{"formula": "LiScC2O6", "sg": "R-3", "xc": "GW (G0W0 from r²SCAN)", "calculated largest eigenvalue gap in the neighborhood of the Fermi level [eV]": 7.272, "calculated electronic gap between occupied and empty levels [eV]": 7.272}
{"formula": "Y3Ni8Ag", "sg": "R3m", "case": "Sr substituting for Y (next to 12 Ni and 4 Y), 1 in 9", "xc": "BEEF-vdW", "remark": "doubtful: it includes the strain energy of another functional's geometry", "substitutional energy [eV]": 1.53}
{"formula": "beta-magnesium molybdate", "sg": "C2/m", "case": "Zn(Mg) center (site 2 of 2), 1 out of 4", "xc": "GGA-PBEsol", "calculated largest eigenvalue gap in the neighborhood of the Fermi level [eV]": 3.558, "calculated electronic gap between occupied and empty levels [eV]": 3.558, "observed": "undoped MgMoO4 (C2/m): band gap 4.97 eV (single crystal, optical absorption edge)"}
{"formula": "scheelite-type strontium molybdate", "case": "Sb(Mo) center, 1 out of 4", "xc": "revTPSS", "calculated largest eigenvalue gap in the neighborhood of the Fermi level [eV]": 3.688, "calculated electronic gap between occupied and empty levels [eV]": 0.000}